DFT results

PBEsol0 run on AuInGeSe2S2 in C2, -1.6% uniaxial strain along [100] finished: calculated minimum direct band gap = 2.257 eV
PBEsol run on Ag7In in Fm-3m finished: average volume per atom = 17.2 A^3/atom
HSE06 run on tetragonal NbV3 in P4/nmm, #129 finished: wavenumber of the lowest-lying optical phonon at the Brillouin zone centre (negative if imaginary) = -57.51 cm^-1
r²SCAN+D3(BJ) run on S in Pnnm finished: lattice parameter a = 4.629 Å, lattice constant b = 9.108 Å, c lattice constant = 14.53 Å, density = 2.085 g/cm³, ⟨dNN⟩ = 2.050 Å; vs measured: a = 4.725, b = 9.104, c = 14.532 Å (diffraction, on the paper's own axes), density = 2.02 g/cm³ (cyclododecasulfur (S12), orthorhombic, single crystal, X-ray)